First-principles data

CuIn2Al3O8 (Cm), -0.8% biaxial strain in the (001) plane by DFT-PBE -> atomic volume 11 Å^3/atom
Ba3Si (P63/mcm) by PBE+D3(BJ) -> atomic volume 53 Å^3/atom
ordered TiS1.5Se0.5 (P-3m1) by PBE+D3(BJ) -> atomic volume 19 Å^3/atom
cubic Ag2O (Pn-3m) by DFT (LDA) -> atomic volume 17 Å^3/atom; vs measured: volume = 17.98 Å³/atom (diffraction)
ordered W0.5Mo0.5Si2 (C2/m) by DFT-PBE -> atomic volume 14 Å^3/atom
FeCo2Au4 (R-3m) by EAM (force field) -> atomic volume 15 Å^3/atom
GaAlSbBi (P3m1), -0.75% biaxial strain in the (0001) plane by WC -> atomic volume 30 Å^3/atom
Ba2TiSnO6 (P4/mmm), -1.2% biaxial strain in the (001) plane by rigid-ion Morse (force field) -> atomic volume 13 Å^3/atom
Se5S (P1), +2% uniaxial strain along [001] by rev-vdW-DF2 -> atomic volume 25 Å^3/atom
B2 SiRu, +1.6% biaxial strain in the (001) plane by AM05+SOC -> atomic volume 13 Å^3/atom
Al2InN3 (Immm) by PET-OMAD-S (machine-learned potential) -> atomic volume 10 Å^3/atom
CdZn2OTe2 (Cm) by MACE-MPA-0 (machine-learned potential) -> atomic volume 24 Å^3/atom
Y2ScInN4 (R3m) by MACE-MPA-0+D3(BJ) (machine-learned potential) -> atomic volume 13 Å^3/atom
L10 FePt, at 10 GPa by MEAM (force field) -> atomic volume 13 Å^3/atom; vs measured: FePt (P4/mmm) at ambient pressure: volume = 13.80 Å³/atom (diffraction)
ferroelectric LiNbO3 (R3c), -2% uniaxial strain along [11-20] by DFT-PBEsol -> atomic volume 10 Å^3/atom; vs measured: unstrained LiNbO3 (R3c): volume = 10.63 Å³/atom (293 K, diffraction)
MgReSbBi (I4/mmm) by DFT-PBEsol -> atomic volume 22 Å^3/atom
Hf2SnGeO8 (Immm), +1% biaxial strain in the (100) plane by PET-OMAD-S+D3(BJ) (machine-learned potential) -> atomic volume 12 Å^3/atom
Be5Pd (F-43m) by PET-OMat-S (machine-learned potential) -> atomic volume 9 Å^3/atom
bcc Fe (Im-3m) by DFT-PBE -> atomic volume 11 Å^3/atom; vs measured: volume = 11.78 Å³/atom (298 K, diffraction)
LiNbO3-type LiTaO3 by vdW-DF-C09 -> atomic volume 11 Å^3/atom; vs measured: volume = 10.56 Å³/atom (diffraction)
2H-Au by DFT-PBEsol -> atomic volume 17 Å^3/atom; vs measured: volume = 17.77 Å³/atom (diffraction)
TaMo3S7Te (Cm), -0.5% biaxial strain in the (100) plane by vdW-DF-cx -> atomic volume 19 Å^3/atom
tetragonal MoSi2 by PBE+D2 -> atomic volume 13 Å^3/atom; vs measured: volume = 13.42 Å³/atom (diffraction)
ordered Sn0.5Si0.5O2 (P21), -0.5% biaxial strain in the (010) plane by rigid-ion Morse (force field) (remark: doubtful: it relaxed to a cell whose proportions differ from the given one's by over 8%) -> atomic volume 14 Å^3/atom